Computed values

When the neutral point defect Va_Cl in LuBi₂O₄Cl [P4/mmm, tetragonal] (32 atoms/cell) is calculated with DFT-PBE (remark: doubtful), the total magnetic moment per cell is 0.109 Bohr magnetons and the largest on-site spin moment is 0.002 Bohr magnetons.
We ran r²SCAN+D3(BJ)-ATM on an atomically thin sheet of In₃TeSeS [Cm, monoclinic] (3 monolayers) (remark: doubtful) and found that its E_vac − E_VBM is 5.48 eV.
We ran revPBE on the Si₂GeN₄(010) surface [P2₁/m, monoclinic] (d_slab = 4.4 Å) and found that its computed minimum direct band gap is 0.802 eV.
When a sheet of 4H-SnSe2 [P63mc] (3 layers) is calculated with PBE+D3(BJ) (remark: doubtful), the conduction band minimum below the vacuum level is 5.37 eV. In the lab, SnSe2 (P-3m1) shows an electron affinity of 5.18 eV (n-type).
We ran PBE0@PBE on GaAlO₃ [P1̄, triclinic] and found that its computed max. energy gap near EF is 5.812 eV and its computed E_LUMO − E_HOMO is 5.812 eV. Experiment gives GaAlO3 (alloy, R-3c) a band gap of 6.45 eV (film, XPS energy-loss onset).
When the (110) surface of rock-salt LiCl [Fm-3m] (5.4 Å film) is calculated with DFT (LDA), the E_vac − E_VBM is 6.47 eV.
We ran DFT-PBE on Rb₂CdI₂Cl₂ [I4/mmm, tetragonal] and found that its computed energy band gap is 2.20 eV.
We ran PET-OMat-S (machine-learned potential) on the neutral point defect Va_Mo (next to 6 Te) in MoSeTe [P6̄m2, hexagonal] (relative to the pure elements, supercell of 24 atoms) (remark: doubtful: it includes the strain energy of another functional's geometry) and found that its E_form is 2.63 eV.
When a sheet of BiSbS3 [C2/m] (1 layer) is calculated with MACE-MPA-0+D3(BJ) (machine-learned potential), the energy of cleavage is 0.28 J/m².
When the point defect Ba_Rb in RbKBrI [P4/mmm, tetragonal] (dopant: Ba, 25%) is calculated with DFT-PBE, the lattice constant a is 5.054 Å, the cell parameter along the c axis is 7.276 Å, the mean dopant-site bond length (CN = 6) is 3.376 Å and the change in average atomic volume is 3.678 %.
When the TiVSi₂(100) surface [Immm, orthorhombic] (d_slab = 5.1 Å) is calculated with DFT-PBEsol, the electronic density of states near the Fermi level (within about 0.2 eV) is 0.759 states/eV per atom.
When ordered W₀.₅Mo₀.₅Co₃ [P6̄m2, hexagonal] is calculated with DFT-PBE, the electronic density of states near the Fermi level (within about 0.4 eV) is 0.892 states/eV per atom, the spin polarization near EF is -5.15 % and the largest on-site spin moment is 0.386 Bohr magnetons.